{"compound": "SrIn2Se4", "space_group": "I422", "method": "WC", "lowest zone-centre optic mode frequency (negative when imaginary) [1/cm]": 42.31}
{"compound": "barium zincate (BaZnO2)", "space_group": "Cmcm", "system": "-0.5% isotropic strain within the (001) plane", "method": "M06-SX", "calculated lowest direct bandgap [eV]": 4.223}
{"compound": "ordered SnS0.5Se1.5", "space_group": "P-3m1", "system": "lattice fixed to that of Pt2SSe3", "method": "LDA", "remark": "doubtful: it relaxed to a cell whose proportions differ from the given one's by over 8%", "electronic density of states near the Fermi level (within about 0.4 eV) [states/eV per atom]": 0.257}
{"compound": "Mo3S5Se", "space_group": "R3", "system": "on the lattice of Zr3S5Se", "method": "HSE06", "calculated electronic band gap [eV]": 1.1}
{"compound": "KInSe", "space_group": "Cmcm", "system": "lattice fixed to that of KAuSe", "method": "HSE06", "calculated electronic band gap [eV]": 0.0}
{"compound": "ordered GeS0.25Se0.25Te0.5", "space_group": "R3m", "system": "under 3 GPa pressure", "method": "r2SCAN", "calculated electronic band gap [eV]": 0.4}
{"compound": "YO2", "space_group": "Amm2", "method": "r2SCAN", "average volume per atom [Å3/atom]": 13, "lab value": "YO2 (P21/c): volume = 17.16 Å³/atom (diffraction)"}
{"compound": "NiZnGe", "space_group": "Imma", "method": "r2SCAN", "density [g cm⁻³]": 7.359, "mean nearest-neighbour distance [Å]": 2.438, "unit-cell parameter a [Å]": 5.296, "cell length b [Å]": 5.718, "unit cell dimension c [Å]": 5.863, "average of the 10 shortest interatomic distances from the Ge site [Å]": 2.663}
{"compound": "hafnium germanate (HfGeO4)", "space_group": "Pmn21", "method": "r2SCAN", "remark": "doubtful", "orientationally averaged effective hole mass (harmonic average) [mₑ]": 2.140}
{"compound": "hexagonal hafnium diboride", "system": "uniaxial strain ε = -1.5% along [11-20]", "method": "PET-OMAD-S (machine-learned potential)", "lowest zone-centre optic mode frequency (negative when imaginary) [1/cm]": 411.5}
{"compound": "ScGa3Se4Te2", "space_group": "C2", "method": "PBEsol", "density [g cm⁻³]": 5.540, "mean nearest-neighbour distance [Å]": 2.576, "unit-cell parameter a [Å]": 6.584, "cell length b [Å]": 12.25, "unit cell dimension c [Å]": 6.602, "β angle of the conventional unit cell [deg]": 111.8}
{"compound": "BaGa2O4", "space_group": "I41/a", "method": "HISS+SOC", "calculated lowest direct bandgap [eV]": 4.122, "orientationally averaged effective hole mass (harmonic average) [mₑ]": 1.004, "Voigt–Reuss–Hill shear modulus [GPa]": 26.45, "E_Hill [GPa]": 73.79, "C11 [GPa]": 155.8, "C12 [GPa]": 57.53}